Simulation summary

Pd3Cu (space group Cmmm)
functional: rSCAN
theoretical Eg: 0.00 eV

rutile MgF2 (space group P42/mnm)
functional: GLLB-SC
theoretical Eg: 12.80 eV
expt.: band gap = 12.4 eV (reflectance)

HfZrMo2N4 (space group Pmm2), Pmm2 site ordering, fraction of unlike pairs = 62%
functional: GGA-PBEsol
theoretical Eg: 0.00 eV

GeBiSb3Te7 (space group P3m1), under biaxial strain of +1% in the (0001) plane
functional: GGA-PBE
remark: doubtful: the gap is so narrow that the bands may be crossed or inverted
theoretical Eg: 0.14 eV

BaPbTi2O6 (space group I4mm)
functional: HSE
theoretical Eg: 3.15 eV

ordered W0.5Mo0.5N (space group P63/mmc), under biaxial strain of -1.5% in the (0001) plane
functional: GGA-PBEsol
theoretical Eg: 0.00 eV

SiGe (space group Pmma)
functional: HSE
remark: doubtful: the step to a band edge, which was taken from another method's bands, may not hold here
theoretical Eg: 0.97 eV
expt.: Si0.5Ge0.5 (alloy, amorphous): optical gap = 1.43 eV (film, hydrogenated a-Si,Ge:H, about 50 at.% Ge, magnetron sputtered, Tauc plot)

GeSi4C7 (space group P-6), +2.25% [11-20]/[1-100] shear strain
functional: revPBE+D3(BJ)
theoretical Eg: 0.30 eV

Pb2SnSe3 (space group P-3m1)
functional: HSE
theoretical Eg: 0.53 eV
expt.: Pb2SnSe3 (alloy, Fm-3m): band gap = 0.1 eV (film, doped, 2 K, infrared Landau-level magneto-spectroscopy)

ZrVS4 (space group P-6m2), under biaxial strain of +1% in the (0001) plane
functional: DFT-LDA
theoretical Eg: 0.00 eV

ordered SnS1.4Se0.6 (space group P3m1)
functional: r2SCAN+D3(BJ)
theoretical Eg: 0.73 eV
expt.: SnS1.4Se0.6 (alloy, P-3m1): band gap = 1.65 eV (300 K, optical absorption)

Al3As2Sb (space group I-4m2), under biaxial strain of +1% in the (001) plane
functional: B3LYP
theoretical Eg: 2.40 eV

SnSi5Ge6 (space group C2)
functional: HSE
theoretical Eg: 1.05 eV

InTe (space group R3m)
functional: HSE06@PBE
remark: doubtful: differences from other cells or methods may come from unequal k-meshes, smearings or other settings
theoretical Eg: 0.66 eV
expt.: InTe (tetragonal TlSe-type, I4/mcm): band gap = 0.4 eV (77 K, scanning tunnelling spectroscopy)

GaScN2 (space group P3m1)
functional: PBE0
theoretical Eg: 4.19 eV

CaPbZr2O6 (space group Pmm2)
functional: r2SCAN+rVV10
theoretical Eg: 3.75 eV

TiP-type ZrAs
functional: GGA-PBE
theoretical Eg: 0.00 eV
expt.: band gap = 0 eV (metallic, no gap)

Ru2PS2Br (space group P21), +2.25% biaxial strain in the (001) plane
functional: DFT-LDA
theoretical Eg: 0.00 eV

NiClI, 2D form, biaxially strained in plane by -0.5%
functional: LDA+U
theoretical Eg: 0.65 eV

ordered Mg0.75Hg0.25O (space group Cmmm)
functional: revPBE
theoretical Eg: 0.72 eV

Pb2HfTiO6 (space group P4/mmm)
functional: GGA-PBE
theoretical Eg: 1.68 eV

SbTaO4 (space group Cmmm)
functional: HSE06@PBE
theoretical Eg: 2.07 eV
expt.: SbTaO4 (phase not stated): band gap = 3.7 eV (powder)

PdNi6In5 (space group Imm2), +2% biaxial strain in the (001) plane, other dimensions held
functional: GGA-PBEsol
theoretical Eg: 0.00 eV

MnZnSe2 (space group P-6m2)
functional: DFT-LDA
theoretical Eg: 0.00 eV

K2NiF4-type Sr2MnO4, -1% [110] uniaxial strain
functional: GGA-PBEsol
theoretical Eg: 0.62 eV

Ba2AlTaO6 (space group P4/mmm), under biaxial strain of +1% in the (001) plane
functional: HSE06@PBE
theoretical Eg: 2.73 eV

SnWO5 (space group I4mm)
functional: GGA-PBE
theoretical Eg: 1.99 eV

Sc2InAlO6 (space group R3), pressure: 6 GPa
functional: GW (G0W0@PBEsol)
theoretical Eg: 5.78 eV

Rb2Te (space group P63/mmc)
functional: DFT-LDA
theoretical Eg: 1.43 eV
expt.: Rb2Te (phase not stated): band gap = 3.3 eV

ScIn2GaO6 (space group R3), -2.4% biaxial strain in the (0001) plane
functional: HSE
theoretical Eg: 3.93 eV

MoFe (space group Cmme), +2% [100] uniaxial strain, lateral dimensions fixed
functional: DFT-LDA
theoretical Eg: 0.00 eV

delafossite CuInO2, under biaxial strain of -1% in the (10-10) plane
functional: GGA-PBEsol
theoretical Eg: 0.44 eV